## CaSnSe2 (space group C2/m)
r2SCAN+SOC results
volume: 26.8 Å³ per atom

## 4H-SiC, -0.5% biaxial strain in the (10-10) plane
Tersoff (force field) results
volume: 10.0 Å³ per atom
experiment: unstrained SiC (R3m): volume 10.34 Å³/atom (diffraction)

## BeZn$_{3}$Se$_{4}$ (space group Pm), +1.6% biaxial strain in the (010) plane
PBEsol results
volume: 21.3 Å³ per atom

## HfZrSnS$_{6}$ (space group Cm), +1% biaxial strain in the (001) plane
vdW-DF3-opt1 results
volume: 22.7 Å³ per atom

## Fe7Al2 (space group P-3m1), at 3 GPa
HSE06 results
volume: 12.4 Å³ per atom

## Zr$_{2}$Co$_{2}$BiSb (space group P$\bar{4}$m2), 1 + 1 superlattice
r²SCAN results
volume: 19.1 Å³ per atom

## NiAgAl$_{2}$ (space group Fm$\bar{3}$m)
PET-OMat-S (machine-learned potential) results
volume: 14.1 Å³ per atom

## Cs$_{3}$AgF$_{6}$ (space group P$\bar{1}$), at 4 GPa
HSE12 results
remark: doubtful: the cells may be in different spin or electronic states, so their differences needn't come from the stated change
volume: 19.9 Å³ per atom

## Pb2MgCrO6 (space group I4/m)
PBEsol results
volume: 11.5 Å³ per atom

## CdSO₄ (space group Cmcm)
PET-OMAD-S (machine-learned potential) results
volume: 13.2 Å³ per atom
experiment: CdSO4 (Pmn21): volume 12.12 Å³/atom (diffraction)

## rock-salt PbTe, +3.6% uniaxial strain along [111]
SG4 results
volume: 33.5 Å³ per atom
experiment: unstrained PbTe (Fm-3m): volume 33.73 Å³/atom (diffraction)

## VMoP$_{2}$ (space group Pmm2), 3 + 3 superlattice
PBEsol results
volume: 13.5 Å³ per atom

## K$_{2}$AgSb (space group Cmcm)
B3PW91 results
volume: 35.4 Å³ per atom
experiment: K2AgSb (C2221): volume 33.97 Å³/atom (diffraction)

## ordered Mg$_{0.5}$Zn$_{0.5}$O (space group P$\bar{6}$m2)
rigid-ion Morse (force field) results
volume: 11.0 Å³ per atom

## Mg$_{2}$AgGaTe$_{4}$ (space group I$\bar{4}$2m), +4.5% uniaxial strain along [001]
r2SCAN+SOC results
volume: 32.6 Å³ per atom

## Al$_{2}$InGaN$_{4}$ (space group Amm2)
r²SCAN results
volume: 11.9 Å³ per atom

## In$_{6}$Al$_{2}$Sb$_{5}$As$_{3}$ (space group Cm)
PET-OMat-S (machine-learned potential) results
volume: 32.1 Å³ per atom

## MoFe$_{2}$GaN (space group P4/mmm)
PBEsol results
volume: 11.5 Å³ per atom

## GeSbSe3 (space group R-3)
HSE06+D3(BJ) results
volume: 25.1 Å³ per atom

## CuPt-type In$_{0.5}$Al$_{0.5}$P, -1% biaxial strain in the (0001) plane
PET-OMat-S+D3(BJ) (machine-learned potential) results
volume: 22.4 Å³ per atom

## NbW2Si6 (space group C222)
r2SCAN+rVV10 results
volume: 13.7 Å³ per atom

## Hg$_{2}$Zn$_{2}$SSe$_{3}$ (space group R3m)
r2SCAN+rVV10 results
volume: 24.7 Å³ per atom

## WFe$_{2}$ScN (space group P4/mmm)
TM results
volume: 12.6 Å³ per atom

## AlScIn$_{2}$N$_{4}$ (space group Cmmm)
r²SCAN results
volume: 11.3 Å³ per atom

## ordered MgS$_{0.5}$Te$_{0.5}$ (space group R3m)
r²SCAN results
volume: 27.9 Å³ per atom

## TaNb2 (space group Cmcm)
SG4 results
volume: 17.6 Å³ per atom

## Nb$_{3}$CN$_{2}$ (space group Amm2)
HSE06 results
volume: 11.5 Å³ per atom

## NiCu$_{2}$Zn (space group P4/mmm)
r2SCAN+rVV10 results
volume: 11.4 Å³ per atom
experiment: volume 12.01 Å³/atom (diffraction)

## CsPbCl$_{3}$ (space group R$\bar{3}$c)
PBEsol+D3(BJ) results
volume: 33.1 Å³ per atom
experiment: CsPbCl3 (Pm-3m): volume 35.22 Å³/atom (diffraction)

## TiTa2W (space group C2)
SevenNet-l3i5 (machine-learned potential) results
volume: 17.3 Å³ per atom

## HfZr$_{3}$Au$_{4}$Al$_{4}$ (space group Imm2)
r2SCAN+D3(BJ) results
volume: 18.3 Å³ per atom

## CoGa (space group P2$_{1}$3)
r²SCAN results
volume: 12.3 Å³ per atom
experiment: CoGa (Pm-3m): volume 11.98 Å³/atom (diffraction)